How well do first-principles methods describe MoSiP3O11 (R-3c)?

### Volume
| source | value | notes |
|---|---|---|
| expt. | 12.78 Å³/atom | diffraction |
| r2SCAN+U | 12.98 Å³/atom | calculated |